Calculated properties

r2SCAN+rVV10 predicts that Cd2 Cl4 I2 Mn1 (No. 12) has a V/N of 28.8 Å^3/atom.

r2SCAN+rVV10 predicts that r-BN (at 2 GPa) has a V/N of 8.4 Å^3/atom. In experiments on BN (F-43m) at ambient pressure, the volume is 5.91 Å³/atom (diffraction).

r2SCAN predicts that Au1 Rh1 Ta2 (No. 123) has a V/N of 16.3 Å^3/atom.

r2SCAN predicts that Nb7 Ti1 (No. 123) has a V/N of 17.9 Å^3/atom.

r2SCAN+rVV10 gives Bi3 K3 S1 Se3 Te2 (No. 8) a V/N of 31.5 Å^3/atom.

r2SCAN gives Ag1 F6 Ti1 (No. 2) a V/N of 13.9 Å^3/atom. In the lab, it shows a volume of 14.10 Å³/atom (diffraction).

r2SCAN predicts that B2 In5 N1 Sb6 (No. 160) has a V/N of 27.8 Å^3/atom.

r2SCAN+rVV10 predicts that L12 TiPt3 (Pm-3m) has a V/N of 15.0 Å^3/atom. Experiment gives TiPt3 (Pm-3m) a volume of 14.80 Å³/atom (diffraction).

PBEsol predicts that Al3 Co6 Ga1 Sr2 (No. 187) has a V/N of 15.2 Å^3/atom.

PBEsol gives Hf3 N4 Nb1 (No. 187) a V/N of 11.2 Å^3/atom.

HSE06 gives PtTe2 (P-3m1) a V/N of 25.2 Å^3/atom. As measured, PtTe2 (P-3m1) has a volume of 24.43 Å³/atom (diffraction).

HSE06 predicts that hexagonal antiperovskite Ba$_{3}$NBi has a V/N of 34.3 Å^3/atom.

r2SCAN+SOC gives Al5 Au1 La1 (No. 123) a V/N of 20.0 Å^3/atom.

r2SCAN+rVV10 predicts that Ge2 O3 S1 (No. 8) has a V/N of 13.5 Å^3/atom.

WC predicts that Al1 F6 Li2 Na1 (No. 148) has a V/N of 10.8 Å^3/atom.

vdW-DF-cx gives Al1 K3 P2 (No. 72) (+2.4% biaxial strain in the (001) plane) a V/N of 29.6 Å^3/atom. When unstrained Al1 K3 P2 (P-1) is measured, the volume is 29.67 Å³/atom (diffraction).

AM05 predicts that Nb1 Pd2 V1 (No. 123) has a V/N of 14.7 Å^3/atom.

HSE06 predicts that Ba1 Cd2 Sb1 (No. 99) has a V/N of 33.3 Å^3/atom.

r2SCAN gives P6 Pb2 Si1 Zn3 (No. 5) a V/N of 22.1 Å^3/atom.

HSE06 predicts that O7 Pb2 Sn1 Zr1 (No. 5) has a V/N of 13.7 Å^3/atom.

r2SCAN predicts that Cl2 Fr1 K1 (No. 166) has a V/N of 37.9 Å^3/atom.

r2SCAN gives BiTaO4 (P2/c) a V/N of 13.3 Å^3/atom. In experiments on BiTaO4 (Pnna), the volume is 13.72 Å³/atom (diffraction).

HSE06 predicts that RhPt2Sn (P4/mmm) (-1.2% uniaxial strain along [110]) has a V/N of 15.6 Å^3/atom.

r2SCAN+SOC gives Cl1 H1 I1 K1 (No. 6) (at 4 GPa) a V/N of 25.1 Å^3/atom.

PBEsol gives MoFeIr2 (I-4m2) a V/N of 13.3 Å^3/atom.

r2SCAN predicts that C2 N3 Zr5 (No. 187) has a V/N of 12.8 Å^3/atom.

mBEEF gives WAl2Cu (P4/mmm) a V/N of 13.8 Å^3/atom.

PET-OMat-S (machine-learned potential) gives Sn4S7Se (R3m) (at 4.5 GPa) a V/N of 22.5 Å^3/atom.

PBEsol gives Ga3 In1 P1 Sb3 (No. 156) (-2% uniaxial strain along [1-100]) a V/N of 27.5 Å^3/atom.

rVV10 predicts that Nb1 S7 Se1 Sn3 (No. 156) has a V/N of 23.1 Å^3/atom.

PBEsol gives Si2 Ti3 V1 (No. 65) a V/N of 14.3 Å^3/atom.

WC gives RbLi2Bi (R-3m) a V/N of 31.2 Å^3/atom.